* cubic VRu3 intermetallic [Pm-3m, no. 221]: PET-OMat-S (machine-learned potential) shear modulus (VRH average) 121.4 GPa, E_VRH 315.0 GPa, single-crystal elastic constant C11 356.6 GPa, single-crystal elastic constant C12 210.6 GPa, single-crystal elastic constant C44 170.6 GPa, isotropic Poisson ratio (VRH) 0.297
* alpha-CF4 [C2/c], at 1 GPa: DFT-LDA (remark: doubtful) direction-averaged hole mass mh (harmonic mean) 6.008 m₀
* orthorhombic iridium germanide IrGe [Pnma, no. 62]: PET-MAD-S 1.6 (machine-learned potential) formation energy per atom -0.33 eV per atom [measured: formation enthalpy -66.21 kJ/mol, or -0.3431 eV/atom (direct synthesis calorimetry)]
* rhombohedral silver indium sulfide [R-3m, no. 166]: DFT (r2SCAN) calculated VBM–CBM gap 0.40 eV [measured: AgInS2 (phase not stated): band gap 1.95 eV]
* orthorhombic CoNiAgCu intermetallic [Pmm2, no. 25], under uniaxial strain of +1% in the [001] direction: DFT (r2SCAN) volume per atom 12.7 Å³/atom
* Cr3FeCo4 [I4/mmm], +3% biaxial strain in the (001) plane: DFT (PBEsol) (remark: doubtful) volume per atom 10.8 Å³/atom
* FeCoPt6 [I4/mmm]: DFT (r2SCAN) formation energy per atom -0.20 eV per atom
* tetragonal TaHf6 intermetallic [I4/mmm, no. 139]: HISS volume per atom 22.3 Å³/atom
* tetragonal Mn2Co4SiGe [P4/mmm, no. 123], (001)-plane biaxial strain: +1%: DFT (r2SCAN) D(E) averaged from about 0.2 eV below to about 0.2 eV above EF 0.296 states/eV per atom, DOS spin polarization near EF 89.45 %, largest on-site spin moment 3.299 μB, strain energy per atom 1.967 meV/atom, mean in-plane stress (negative in compression) 2.979 GPa
* tetragonal strontium lead telluride Sr4PbTe5 [I4/mmm, no. 139]: DFT (r2SCAN) direction-averaged hole mass mh (harmonic mean) 0.243 m₀
* K2SrCdSb2 [P-4m2]: DFT (r2SCAN) calculated VBM–CBM gap 0.99 eV
* ZnCdTe2 [P-4m2], +1.5% uniaxial strain along [110]: DFT (PBEsol) effective mass of electrons 0.07 m₀
* orthorhombic rubidium telluride RbTe [Pbam, no. 55], under uniaxial strain of +1.6% in the [100] direction: HSE06@PBE calculated VBM–CBM gap 1.60 eV
* monoclinic strontium tungsten oxide Sr2W3O8 [C2/m, no. 12]: DFT-LDA (remark: doubtful: it includes the strain energy of another functional's geometry) formation energy per atom -2.69 eV per atom
* hexagonal tantalum germanide TaGe [P6_3/mmc, no. 194]: TPSS D(E) averaged from about 0.2 eV below to about 0.2 eV above EF 0.840 states/eV per atom
* CCl3F3Ge [C2/m], on the lattice of CCl3F3Si: B3PW91 calculated smallest direct gap 6.571 eV
* ZnBi2O6 [C2/m]: DFT (PBEsol) formation energy per atom -0.85 eV per atom
* monoclinic manganese tin germanide Mn16SnGe [C2/m, no. 12]: DFT-LDA (remark: doubtful: it includes the strain energy of another functional's geometry) formation energy per atom 0.05 eV per atom
* hexagonal Ti6PtAl2 intermetallic [P-62m, no. 189]: DFT (r2SCAN) calculated VBM–CBM gap 0.00 eV
* monoclinic C2Br3N [P2_1/c, no. 14], at a pressure of 1.5 GPa: HISS+SOC calculated smallest direct gap 5.062 eV
* tetragonal indium bismuth telluride In2BiTe [P4/mmm, no. 123]: r2SCAN+SOC D(E) averaged from about 0.2 eV below to about 0.2 eV above EF 0.405 states/eV per atom, average band velocity magnitude at EF 8.221 10⁵ m/s
* rhombohedral ZrTeFI [R3m, no. 160], fixed ZrTeHI cell: HISS effective mass of electrons 0.53 m₀
* tetragonal manganese cobalt lead silicide Mn4Co2PbSi [P-4m2, no. 115]: DFT (r2SCAN) D(E) averaged from about 0.2 eV below to about 0.2 eV above EF 0.795 states/eV per atom, DOS spin polarization near EF -44.39 %, largest on-site spin moment 3.315 μB
* monoclinic Ge2BiSb3Te8 [Pm, no. 6]: rev-vdW-DF2 formation energy per atom -0.13 eV per atom
* SbTeSe4 [P2/m]: rev-vdW-DF2 volume per atom 26.9 Å³/atom
* rhombohedral EuPtAl2 intermetallic [R-3m, no. 166]: HSE12s magnetization M 1.93 μ_B/atom
* cubic Ir7In intermetallic [Fm-3m, no. 225]: SevenNet-0 (machine-learned potential) (remark: without LO-TO splitting) ω_max(Γ) 181 cm^-1
* Cr6InP [Pm-3]: vdW-DF-cx D(E) averaged from about 0.2 eV below to about 0.2 eV above EF 0.762 states/eV per atom
* tetragonal VRh2 intermetallic [I4/mmm, no. 139]: DFT (r2SCAN) Debye temperature ΘD from the average sound velocity 416.5 K
* trigonal lithium thallium titanium fluoride LiTlTiF6 [P312, no. 149], (0001)-plane biaxial strain: -1.5%: DFT (PBEsol) strain energy per atom 1.777 meV/atom, mean in-plane stress (negative in compression) -0.878 GPa
* monoclinic C4H2N2S4 [P2_1/c, no. 14], at a pressure of 4.5 GPa: rVV10 D(E) averaged from about 0.4 eV below to about 0.4 eV above EF 0.208 states/eV per atom
* cubic barium niobium sulfide BaNbS3 [Pm-3m, no. 221]: LDA+SOC D(E) averaged from about 0.2 eV below to about 0.2 eV above EF 0.280 states/eV per atom